Computed values

Calculations on Mn2FeOF5 [P-421m, no. 113] with r²SCAN+U yield a magnetization M of 0.00 Bohr magnetons per atom. Calculations on Cs2Ca8Pb3Bi2 [I4/mmm, no. 139] with PBE yield a ΔE_f of -0.61 eV per atom. Calculations on LiScNiGe [F-43m, no. 216] with PBE yield a mean atomic volume of 13.9 A^3/atom. With r²SCAN+rVV10, we obtain for BaLa2Be3Si3 [P-6m2, no. 187] a magnetization M of 0.04 Bohr magnetons per atom. Calculations on CrBS3 [R-3, no. 148] with PBE yield a magnetization M of 0.00 Bohr magnetons per atom. Calculations on TiMn2Si6 [C222] (no spin) with r²SCAN yield a crystallographic density D_x of 5.00 g/cm^3 and an E_coh of 4.59 eV per atom. Calculations on V2OsBe3 [P63/mmc] with r²SCAN yield a ΔE_f of -0.23 eV per atom. Calculations on Ti4N5 [Cmcm, no. 63] with r²SCAN yield a ΔE_f of -1.70 eV per atom. With r²SCAN+rVV10, we obtain for Ag8Ge [I4/mmm, no. 139] a magnetization M of 0.00 Bohr magnetons per atom. With r²SCAN, we obtain for LuAgSe2 [P-3m1, no. 164] a magnetization M of 0.00 Bohr magnetons per atom. With HSE06, we obtain for Na3LaBi2 [P-3m1, no. 164] a theoretical minimum direct energy gap of 1.12 eV. With r²SCAN+rVV10, we obtain for CaPb3Se4 [Pm-3m] (metal: Ca) a cathodic limit vs. Ca of 1.67 V, a specific capacity for the first step of reduction by calcium of 165 mAh/g, an oxidation potential vs. Ca metal of 2.34 V and a Ca capacity of the first oxidation step of 55 mAh/g. With HSEsol, we obtain for Rb2CuRhCl6 [Fm-3m] a ΔE_f of -1.34 eV per atom. With r²SCAN, we obtain for LuTl2 [I4/mmm, no. 139] a crystallographic density D_x of 12.17 g/cm^3, a decomposition energy ΔE_d (compound minus competing phases) of 163 meV/atom, an E_coh of 2.91 eV per atom and a D(E_F) of 0.72 per eV per atom. With r²SCAN+rVV10, we obtain for Fr2CdSnTe4 [I-42m, no. 121] a magnetization M of 0.00 Bohr magnetons per atom. Calculations on NaLi3(SO4)2 [P1, no. 1] with HSE06 yield a theoretical minimum direct energy gap of 7.64 eV, a crystallographic density D_x of 2.28 g/cm^3 and a decomposition energy ΔE_d (compound minus competing phases) of 41 meV/atom. Calculations on Li5EuGe2 [R-3m, no. 166] with r²SCAN+rVV10 yield a G-modulus of 16.5 GPa and an E of 42 GPa. With PBE, we obtain for Cs2Fe2WO7 [C2, no. 5] a ΔE_f of -1.80 eV per atom. With r²SCAN+rVV10, we obtain for K2IrCl6 [Fm-3m] a ΔE_f of -1.48 eV per atom. Experiment gives K2IrCl6 (Fm-3m) a formation enthalpy of -286 kcal/mol (single crystal). Calculations on Pb2WO5 [C2/c] with HSE06 yield a theoretical electronic band gap of 2.97 eV. Experiment gives it a band gap of 3.4 eV (powder, UV/Vis reflectance edge). Calculations on Sr3CdBr8 [R-3m] with DD-RSH-CAM with spin-orbit coupling yield a theoretical DD-RSH-CAM direct–fundamental gap difference E_g,dir − E_g of 0.00 eV. With HSE06, we obtain for Ca2TiO4 [I4/mmm, no. 139] a theoretical minimum direct energy gap of 3.76 eV. Calculations on Li2MnS2 [P-3m1, no. 164] with r²SCAN yield a ΔE_f of -1.30 eV per atom. Calculations on lithium tetrahydroberyllate (Li2BeH4) [F-43m, no. 216] with r²SCAN yield a mean atomic volume of 10.1 A^3/atom. Experimentally, Li2BeH4 (P21/c) has a volume of 8.76 Å³/atom (293 K, diffraction). Calculations on GdSnGe [Cmcm, no. 63] with r²SCAN yield a largest site-resolved magnetic moment of 7.13 μB, a saturation magnetization of 0.00 T, an absolute spin polarisation at the Fermi level of 0.0 % and an energy by which FM order is favored over the best competing order of -14 meV per magnetic atom. Calculations on A15 Nb3Os with PBE yield a mean atomic volume of 17.2 A^3/atom. In experiments on it, the volume is 16.93 Å³/atom (diffraction). With r²SCAN, we obtain for TlLuF6 [P-6, no. 174] a theoretical electronic band gap of 3.37 eV. Calculations on Zr2Tl3C [P63/mmc] (no spin) with r²SCAN yield a ΔE_f of -0.38 eV per atom. With PBE, we obtain for Ag2HgSnS4 [I-4, no. 82] a crystallographic density D_x of 5.41 g/cm^3, a decomposition energy ΔE_d (compound minus competing phases) of -17 meV/atom, an E_coh of 2.82 eV per atom and a D(E_F) of 0.003 per eV per atom. In experiments on Ag2HgSnS4 (orthorhombic), the density is 5.774 g/cm³ (calculated from lattice parameters, X-ray). Calculations on CsCu3Se2 [P-3m1] (compare: mixture) with RPBE yield a bandgap computed using the RPBE functional of 1.89 eV. With r²SCAN, we obtain for Eu2PCl [R-3m] a largest site-resolved magnetic moment of 6.80 μB, a saturation magnetization of 1.50 T, an absolute spin polarisation at the Fermi level of 98 % and an energy by which FM order is favored over the best competing order of 8 meV per magnetic atom. With r²SCAN, we obtain for LiCuF6 [Fm-3m, no. 225] (no spin) a crystallographic density D_x of 2.88 g/cm^3 and an E_coh of 2.84 eV per atom.